| crystal | symmetry | expt. | method | result |
|---|---|---|---|---|
| La3TiO6 | Pm, monoclinic | - | MACE-MPA-0 (machine-learned potential) | cell volume per atom 15.4 Å³ per atom |
| RbAu3S2 | C2/m, monoclinic | - | GGA-PBE | cell volume per atom 29.8 Å³ per atom |
| rhombohedral MnBi2Se4 | - | - | optB88-vdW | formation energy from the elements -0.42 eV per atom |
| Li3P | P6/mmm, hexagonal | Li3P (P63/mmc): volume = 14.63 Å³/atom (167 K, diffraction) | PET-OMAD-S+D3(BJ) (machine-learned potential) | cell volume per atom 18.3 Å³ per atom |